| Formula | Symmetry | Case | observed | Theory | Result |
|---|---|---|---|---|---|
| S1 Te2 Zr1 | No. 11 | (10-1)-oriented surface | - | r2SCAN+D4 | WF 4.37 eV |
| As2 Mg1 Se2 Te2 | No. 62 | - | - | phonons at Γ and the response to a field (r2SCAN+rVV10) | relative permittivity ε_r (static, AMSET input) 18.3; effective energy of the polar optical phonons 17 meV |
| sodalite-type Ca4Al6O13 | - | - | volume = 15.12 Å³/atom (diffraction) | r2SCAN | V/N 14.8 A^3/atom |
| Ba1 Cd2 Li2 Na1 Sb4 Y1 | No. 11 | temperature: 300 | - | Boltzmann equation in r2SCAN | lattice thermal conductivity (κ_xx + κ_yy + κ_zz)/3 at room temperature (r2SCAN, BTE) 1.04 W/m-K; 300 K lattice thermal conductivity (LTC) in the lowest-κ direction from r2SCAN Boltzmann transport calculations 0.81 W/m-K; ratio of largest to smallest principal lattice thermal conductivity at room temperature from the phonon Boltzmann equation at the r²SCAN level 1.57; mean relative spectral width of the phonon modes at room temperature from Boltzmann transport theory at the r²SCAN level 4.25 %; proportion of κ_L due to wave-like phonon tunnelling at room temperature (Boltzmann equation, r2SCAN) 18.59 % |